Simulation summary

Crystal  Symmetry  System  Functional  Electron affinity [eV]  measured
zinc-blende GaP  F-43m  (110) surface, 13.5 Å film  PBEsol+D3(BJ)  4.47  electron affinity 3.74 eV ((110) face, photoemission ionisation energy less the band gap)